{"compound": "cubic Ga4As3P", "space_group": "No. 215", "system": "neutral As_{P} defect, 32 atoms/cell", "method": "HSE06@PBE", "calculated widest band gap in the vicinity of the Fermi level [eV]": 1.191, "calculated highest occupied to lowest unoccupied eigenvalue gap [eV]": 1.191, "measured": "Ga4As3P (alloy, F-43m): band gap = 1.72 eV (film, photoluminescence)"}
{"compound": "trigonal ScGe2SbSe5", "space_group": "No. 156", "system": "Cl_{Se} defect (next to 3 Sc), 5% Cl-doped", "method": "r²SCAN+rVV10", "calculated widest band gap in the vicinity of the Fermi level [eV]": 0.748, "calculated highest occupied to lowest unoccupied eigenvalue gap [eV]": 0.000}
{"compound": "rhombohedral AlBN2", "space_group": "No. 160", "system": "Zn_{Al} defect, substitution level 1/7", "method": "DFT (PBEsol)", "remark": "doubtful: the moment doesn't fit the electron count, so bands are partly filled on this k-mesh", "calculated widest band gap in the vicinity of the Fermi level [eV]": 2.837, "calculated highest occupied to lowest unoccupied eigenvalue gap [eV]": 0.000}
{"compound": "tetragonal Al7GaAs8", "space_group": "No. 115", "method": "r2SCAN meta-GGA", "calculated widest band gap in the vicinity of the Fermi level [eV]": 1.812, "calculated highest occupied to lowest unoccupied eigenvalue gap [eV]": 1.812}